Simulation summary

orthorhombic ZrFeSi in Pnma by r²SCAN+rVV10 -> net moment 0.67 μB per atom
SrZrO3 in Pnma by DD-r²SCANH with spin-orbit coupling -> calculated band gap 6.34 eV
tetragonal Cu2HgSiTe4 in I-4 by r²SCAN+rVV10 -> shear modulus 23 GPa, Young's modulus 60 GPa
(123) tetragonal AgCuCdSnSe4 surface in I-4 by r2SCAN -> surface energy 0.43 J/m²
ilmenite NaBiO3 in R-3 by r²SCAN+rVV10 -> volume 14.0 Å³ per atom [experiment: volume 14.30 Å³/atom (diffraction)]
cubic W15Mo16Fe in F-43m by r2SCAN -> volume 15.7 Å³ per atom
BN in P63/mmc by HSE06 -> calculated band gap 4.76 eV [experiment: band gap 6.4 eV (hexagonal, approximate)]
FeGe15Te8Se8 in P1 by r2SCAN -> density 5.64 g/cm³, energy above competing phases 84 meV/atom, cohesive energy 3.24 eV/atom
cubic UNi4Zn in F-43m by r²SCAN+rVV10 -> net moment 0.00 μB per atom
zinc-blende ZnSe in F-43m by r2SCAN -> volume 22.7 Å³ per atom [experiment: volume 22.76 Å³/atom (diffraction)]
trigonal Mg2In2Se5 in P-3m1 by DD-r²SCANH with spin-orbit coupling -> excess of the least direct gap over the band gap by DD-r2SCANH 0.00 eV
triclinic Cu20NbO12(AsO4)7 in P1 by r²SCAN+U -> calculated band gap 1.69 eV